SnVO4 [I4_1md, tetragonal] was studied in HSE03, where its calculated band gap equals 2.31 eV. HgAg2I4(101) [I-42m, tetragonal] (5.7 Å film) was studied in DFT-HSE06, where its calculated band gap equals 3.01 eV. In experiments on HgAg2I4 (I-4), the band gap is 2.45 eV (nanostructure, diffuse reflectance). Within vdW-DF-C09, TlLi2Cl3(010) [Immm, orthorhombic] (10.2 Å film) is found to have a calculated band gap of 3.94 eV. Within HSE12, CuPt2(001) [I4/mmm, tetragonal] (16.7 Å film) is found to have a calculated band gap of 0.00 eV. Within OFR2, ordered NpAs0.25P0.75 [Im-3m, cubic] is found to have a calculated band gap of 0.00 eV. Au4Pd4Hf(001) [I4/mmm, tetragonal] (5.8 Å film) was studied in DFT-PBEsol, where its calculated band gap equals 0.00 eV. Ti3S4Te2 [C2/m, monoclinic] was studied in M06-SX, where its calculated band gap equals 0.00 eV. Within DFT (LDA), GaHg2CsSe4(001) [I222, orthorhombic] (13.7 Å film) is found to have a calculated band gap of 1.63 eV.